Task: estimate the GGA-PBEsol result for t-HfO2 (biaxially strained by -2.4% in the (001) plane).
Answer: cell volume per atom 11 Å³/atom
Measurements on unstrained HfO2 (P21/c) find a volume of 11.53 Å³/atom (diffraction).

Q: What does GGA-PBEsol give for Mn2OS (R-3m, No. 166) (ferromagnetic)?
A: The cell volume per atom is 12 Å³/atom.

Q: What does ADP (force field) give for TaCu (R-3m) (+1.5% biaxial strain in the (0001) plane) (remark: doubtful: it relaxed to a cell whose proportions differ from the given one's by over 8%)?
A: The cell volume per atom is 16 Å³/atom.

Q: What does PET-OMAD-S+D3(BJ) (machine-learned potential) give for zinc-blende GaN (F-43m, No. 216)?
A: The cell volume per atom is 11 Å³/atom.
In experiments on GaN (P63mc), the volume is 11.52 Å³/atom (diffraction).

Q: What does DFT-LDA give for Ti2TaCo3 (P4/mmm)?
A: The cell volume per atom is 13 Å³/atom.

Task: estimate the EAM (force field) result for CoCu (P63/mmc).
Answer: cell volume per atom 12 Å³/atom

Task: estimate the SevenNet-0 (machine-learned potential) result for BaSb2O6 (P-31m, No. 162) (biaxially strained by +1.6% in the (0001) plane).
Answer: cell volume per atom 17 Å³/atom
Experimentally, unstrained BaSb2O6 (P-31m) has a volume of 15.59 Å³/atom (294 K, diffraction).

Q: What does rev-vdW-DF2 give for ordered Ta0.5Nb0.5S1.5Se0.5 (P3m1, No. 156)?
A: The cell volume per atom is 20 Å³/atom.

Q: What does GGA-PBE give for TbFe8Al4 (I4/mmm, No. 139)?
A: The cell volume per atom is 14 Å³/atom.

Q: What does GGA-PBE give for ordered NaAlSi0.5Sn0.5 (P4mm, No. 99)?
A: The cell volume per atom is 23 Å³/atom.

Task: estimate the PET-OMAD-S (machine-learned potential) result for VN (P6_3/mmc, No. 194).
Answer: cell volume per atom 8 Å³/atom
In the lab, VN (Fm-3m) shows a volume of 8.82 Å³/atom (293 K, diffraction).

Q: What does rev-vdW-DF2 give for GeBi2Se2Te2 (R3m, No. 160)?
A: The cell volume per atom is 30 Å³/atom.